| Crystal | Space group | System | experiment | Method | Remark | Result |
|---|---|---|---|---|---|---|
| monoclinic YWN$_{3}$ | P2$_{1}$/m, No. 11 | - | - | HSE | - | calculated widest gap near the Fermi level 2.506 eV; calculated gap between filled and empty levels 2.506 eV |
| tetragonal Sr$_{2}$ZnTe$_{2}$F$_{2}$ | P$\bar{4}$m2, No. 115 | Br atom occupying a F lattice site (site 2 of 2), 1 out of 8 | - | HSE | - | calculated widest gap near the Fermi level 2.543 eV; calculated gap between filled and empty levels 2.543 eV |
| CaGa2As2 | P63/mmc | Bi substituting for As, 6.25% Bi | - | evGW0@r2SCAN | - | calculated widest gap near the Fermi level 0.482 eV; calculated gap between filled and empty levels 0.482 eV |
| tetragonal Sn$_{2}$TiO$_{4}$ | P4$_{2}$/mbc, No. 135 | Ta atom occupying a Ti lattice site, 1 out of 4 | undoped Sn2TiO4 (P42/mbc): band gap = 1.5 eV (powder, surface photovoltage spectroscopy) | DD-RSH-CAM | doubtful | calculated widest gap near the Fermi level 1.928 eV |
| tetragonal lead diselenide | I4/mcm, No. 140 | Mn atom occupying a Pb lattice site, 1 out of 8 | - | HSE | - | calculated widest gap near the Fermi level 0.485 eV; calculated gap between filled and empty levels 0.485 eV; net spin moment of the cell 5 μB; largest spin moment on one atom 4.551 μB |
| trigonal Li$_{2}$BaCaP$_{2}$ | P$\bar{3}$m1, No. 164 | neutral vacant P site, 54-atom supercell | - | HSE | - | calculated widest gap near the Fermi level 0.886 eV; calculated gap between filled and empty levels 0.000 eV |
| rhombohedral GeBi$_{2}$Te$_{4}$ | R$\bar{3}$m, No. 166 | Si atom occupying a Bi lattice site, 1 out of 8 | undoped GeBi2Te4 (R-3m): band gap = 0.18 eV | HSE | - | calculated widest gap near the Fermi level 0.647 eV; calculated gap between filled and empty levels 0.000 eV |
| chalcopyrite copper indium telluride | - | Cd atom occupying an In lattice site, 1 out of 8 | undoped CuInTe2 (chalcopyrite, I-42d): band gap = 1.01 eV | r²SCAN | - | calculated widest gap near the Fermi level 0.482 eV; calculated gap between filled and empty levels 0.000 eV |
| zinc-blende BeS | F-43m | Ru substituting for Be, 1 in 27 | undoped BeS (F-43m): band gap = 5.5 eV | HSE | doubtful | calculated widest gap near the Fermi level 0.522 eV |
| triclinic Ag$_{2}$CuAsO$_{4}$ | P1, No. 1 | - | - | TPSSh | - | calculated widest gap near the Fermi level 0.768 eV; calculated gap between filled and empty levels 0.768 eV |
| cubic ZrFeZn$_{4}$ | F$\bar{4}$3m, No. 216 | - | - | B3LYP | - | calculated widest gap near the Fermi level 0.948 eV; calculated gap between filled and empty levels 0.948 eV |
| monoclinic SrP$_{2}$ | P2$_{1}$/c, No. 14 | As atom occupying a P lattice site (site 2 of 3), 1 out of 24 | undoped SrP2 (P21/c): band gap = 1.3 eV (UV-vis spectroscopy) | DD-r2SCANH | - | calculated widest gap near the Fermi level 1.585 eV; calculated gap between filled and empty levels 1.585 eV |
| zircon-type ZrSiO$_{4}$ | - | C atom occupying a Si lattice site, 1 out of 6 | undoped ZrSiO4 (body-centred tetragonal, I41/amd): band gap = 6.5 eV (approximate) | r²SCAN | - | calculated widest gap near the Fermi level 4.702 eV; calculated gap between filled and empty levels 4.702 eV |
| tetragonal LiSrP | P4/nmm, No. 129 | - | - | HSE | - | calculated widest gap near the Fermi level 1.565 eV; calculated gap between filled and empty levels 1.565 eV |
| ilmenite nickel titanate | - | - | ordered moment = 2.2 μB (trigonal, for Ni, 4.2 K) | HSE | not the ground state | calculated widest gap near the Fermi level 4.076 eV; calculated gap between filled and empty levels 4.076 eV; largest spin moment on one atom 1.740 μB |
| lithium niobate-type zinc metagermanate | - | - | - | rev-vdW-DF2 | - | calculated widest gap near the Fermi level 1.737 eV; calculated gap between filled and empty levels 1.737 eV |
| tetragonal MgZnO$_{2}$ | P$\bar{4}$2$_{1}$m, No. 113 | neutral Zn-on-Mg antisite defect (site 2 of 2), 32-atom supercell | Mg0.5Zn0.5O (alloy): band gap = 4.5 eV (film, metastable solid solution) | B3LYP | - | calculated widest gap near the Fermi level 3.876 eV; calculated gap between filled and empty levels 3.876 eV |
| Na2AgSbBr6 | R3 | - | - | DD-RSH-CAM | - | calculated widest gap near the Fermi level 3.695 eV; calculated gap between filled and empty levels 3.695 eV |
| monoclinic GeSi$_{2}$ | P2/m, No. 10 | neutral vacant Ge site (site 1 of 2), 48-atom supercell | - | HSE | - | calculated widest gap near the Fermi level 0.316 eV; calculated gap between filled and empty levels 0.000 eV |
| tetragonal KAlSiO$_{4}$ | I$\bar{4}$, No. 82 | - | - | SOGGA11-X | - | calculated widest gap near the Fermi level 8.342 eV; calculated gap between filled and empty levels 8.342 eV |
| monoclinic Ga$_{3}$Al$_{3}$N$_{5}$P | Cm, No. 8 | - | - | r2SCAN+SOC | - | calculated widest gap near the Fermi level 0.309 eV; calculated gap between filled and empty levels 0.309 eV |
| trigonal Al$_{2}$In$_{13}$Ga$_{9}$Se$_{24}$ | P31m, No. 157 | closely spaced dopants | - | HSE06+D3(BJ) | - | calculated widest gap near the Fermi level 1.319 eV; calculated gap between filled and empty levels 1.319 eV |
| tetragonal MgCd$_{2}$HgS$_{4}$ | I$\bar{4}$2m, No. 121 | - | - | r2SCAN+D3(BJ)-ATM | - | calculated widest gap near the Fermi level 1.612 eV; calculated gap between filled and empty levels 1.612 eV |
| K2N2O5 | P1 | Se substituting for O (site 2 of 5), 1 in 20 | - | HISS | - | calculated widest gap near the Fermi level 3.756 eV; calculated gap between filled and empty levels 3.756 eV |